Simulation summary

Within r²SCAN, Zr4AlIn [Pmma] is found to have a volume of 21 Å³/atom.
Within LDA, Al2AsSb [R3m] is found to have a volume of 25 Å³/atom.
Within PET-MAD-S 1.6 (machine-learned potential), La2SbSe [Fd-3m, no. 227] is found to have a volume of 32 Å³/atom.
Within PET-OMat-S+D3(BJ) (machine-learned potential), C31H19N3 [Cc, no. 9] (pressurized to 1.5 GPa) is found to have a volume of 9 Å³/atom. When C31H19N3 (Cc) at ambient pressure is measured, the volume is 10.31 Å³/atom (102 K, diffraction).
La2GeI2 [R-3m, no. 166] (pressurized to 4 GPa) was studied in PET-OMat-S+D3(BJ) (machine-learned potential), where its volume equals 32 Å³/atom. In experiments on La2GeI2 (R-3m) at ambient pressure, the volume is 37.51 Å³/atom (diffraction).
C6H17SbN2O5 [P-1, no. 2] was studied in MACE-MPA-0+D3(BJ) (machine-learned potential), where its volume equals 9 Å³/atom.
Within r²SCAN, TiAlCo2 [P4/mmm] is found to have a volume of 12 Å³/atom.
Within r2SCAN+rVV10, FrAgSnCl2F4 [C2] (+1.6% biaxial strain in the (001) plane) is found to have a volume of 25 Å³/atom.
Within SevenNet-l3i5 (machine-learned potential), Mn3Pt4Ni4 [Immm] (remark: not the ground state; doubtful: it relaxed to a cell whose proportions differ from the given one's by over 8%) is found to have a volume of 13 Å³/atom.
Within GGA-PBEsol, ZnPbTi4N2 [P-6m2] is found to have a volume of 14 Å³/atom.
Within EAM (force field), Pt2NiAl3 [Ibam, no. 72] is found to have a volume of 16 Å³/atom.
ordered CaNbSn0.5Ge0.5 [Cmcm, no. 63] (ε_[010] = -1%, uniaxial) was studied in HSE, where its volume equals 23 Å³/atom.
C20H14N2 [P-1, no. 2] (pressurized to 2 GPa) was studied in r2SCAN+D3(BJ)-ATM, where its volume equals 8 Å³/atom. Experiment gives C20H14N2 (P-1) at ambient pressure a volume of 9.23 Å³/atom (293 K, diffraction).
ordered Si0.5Ge0.5C [P3m1, no. 156] (pressurized to 2 GPa) was studied in HSE, where its volume equals 11 Å³/atom.
Within GGA-PBEsol, wurtzite CdO [P63mc, no. 186] (ε_[11-20] = +2%, uniaxial) is found to have a volume of 16 Å³/atom. When unstrained CdO (Fm-3m) is measured, the volume is 12.95 Å³/atom (diffraction).
CaB2Se4 [I4/m, no. 87] was studied in GGA-PBEsol, where its volume equals 21 Å³/atom.
Within EAM (force field), ZrPd2Cu [I4/mmm, no. 139] ((110) in-plane biaxial strain of -1.5%) (remark: doubtful: it relaxed to a cell whose proportions differ from the given one's by over 8%) is found to have a volume of 16 Å³/atom.
Within rev-vdW-DF2, ordered SnTaS2.5Se1.5 [P3m1, no. 156] (pressurized to 3 GPa) is found to have a volume of 21 Å³/atom.
Ti3InN [Pm-3m, no. 221] ((111) in-plane biaxial strain of +1.2%) was studied in PET-OMat-S+D3(BJ) (machine-learned potential), where its volume equals 14 Å³/atom.
AgAl3Bi2Se2 [P-4m2, no. 115] (pressurized to 1 GPa) was studied in r²SCAN, where its volume equals 28 Å³/atom.
Within GGA-PBEsol, CsKCuBrCl6 [I-4m2, no. 119] is found to have a volume of 28 Å³/atom.
Fe2Co3PtNi2 [Pmm2] was studied in EAM (force field), where its volume equals 11 Å³/atom.
Within OFR2, SrAg6As2 [P4/mmm, no. 123] (pressurized to 3 GPa) is found to have a volume of 19 Å³/atom.
Within HSE, Ga2STe2 [Imm2, no. 44] ((100) in-plane biaxial strain of +1.5%) is found to have a volume of 30 Å³/atom.
C3H5AuClN [P21/m, no. 11] (pressurized to 8 GPa) was studied in rVV10 (remark: doubtful: the cell isn't fully relaxed), where its volume equals 9 Å³/atom.
PdNb2S6 [C2/m, no. 12] ((010) in-plane biaxial strain of -1.2%) was studied in vdW-DF2, where its volume equals 21 Å³/atom.
C4H10Br2CuN10 [P-1, no. 2] was studied in HSE06+D3(BJ), where its volume equals 11 Å³/atom. In the lab, C4H10Br2CuN10 (P-1) shows a volume of 11.06 Å³/atom (295 K, diffraction).
Ir2CoAl3 [P4/mmm, no. 123] was studied in MACE-MPA-0 (machine-learned potential), where its volume equals 13 Å³/atom.
HfCr2N [Immm, no. 71] was studied in GGA-PBEsol (remark: doubtful), where its volume equals 13 Å³/atom.
Within rVV10, AsOF [P21, no. 4] is found to have a volume of 17 Å³/atom.
Cr2VNb2N5 [P1, no. 1] (P1-type ordering) was studied in r²SCAN (remark: doubtful), where its volume equals 10 Å³/atom.
Within GGA-PBEsol, HfPdCoGa [F-43m, no. 216] is found to have a volume of 15 Å³/atom.